Simulation summary

- Ba$_{2}$ZnV$_{2}$O$_{8}$ in P2$_{1}$/c: revTPSS lattice constant a 7.946 Å, lattice constant b 16.187 Å, lattice constant c 6.175 Å, cell angle β 90.35 degrees
- pyrochlore ytterbium titanate: RPBE lattice constant a 10.214 Å [expt.: a = 10.091 Å (diffraction)]
- zirconium tin carbide MAX phase: r2SCAN cohesive energy 6.44 eV per atom
- monoclinic CuMnO$_{2}$, structure from r2SCAN with a Hubbard U correction: G0W0@HSE06 calculated band gap 1.96 eV
- Cu2CoSnS4 in I-42m, on the r2SCAN structure: mTASK calculated band gap 1.00 eV
- barium sulfate in Pnma: r²SCANh energy of formation -2.48 eV per atom [expt.: formation enthalpy = -1465 kJ/mol (298.15 K)]
- Ba$_{5}$In$_{4}$Te$_{4}$S$_{7}$ in Imm2, geometry optimized at the r²SCAN+rVV10 level: evGW0 calculated least direct gap 2.71 eV [expt.: band gap = 2.13 eV (optical absorption edge)]
- HfGeO4 in I41/a: RPBE isotropic shear modulus 81.5 GPa, isotropic Young's modulus 214 GPa, isotropic Poisson's ratio 0.315, elastic constant C11 377 GPa, elastic constant C12 153 GPa, elastic constant C13 115 GPa
- ScNi in Pm$\bar{3}$m: PBEsol energy of formation -0.51 eV per atom [expt.: formation enthalpy = -89.3 kJ/mol (give or take 0.024, by direct synthesis calorimetry)]
- C40 VSi2 in P6422: optB86b-vdW net moment 0.00 μB per atom
- Li2MoO4 in R-3: PBE+D3 (remark: of the electrons alone, at long wavelengths) refractive index 1.70, birefringence 0.00414
- C14 ScFe$_{2}$ in P6$_{3}$/mmc: revTPSS lattice constant a 4.851 Å, lattice constant c 7.956 Å [expt.: a = 4.974, c = 8.135 Å (300 K, powder XRD)]
- Na$_{2}$ZnGe$_{2}$Se$_{6}$ in I4/mcm: r²SCAN0 calculated band gap 3.33 eV [expt.: Na2ZnGe2Se6 (tetragonal): band gap = 2.36 eV]
- rocksalt potassium iodide: r²SCAN0 TO phonon at Γ 100 cm⁻¹ [expt.: zone-centre TO phonon = 100.9 cm⁻¹]
- Rb$_{2}$CuVS$_{4}$ in Fddd: HSE06+D3 energy of formation -1.14 eV per atom
- Ag$_{6}$Mo$_{10}$O$_{33}$ in P$\bar{1}$, geometry optimized at the r²SCAN+rVV10 level: r2SCAN electronic permittivity 5.18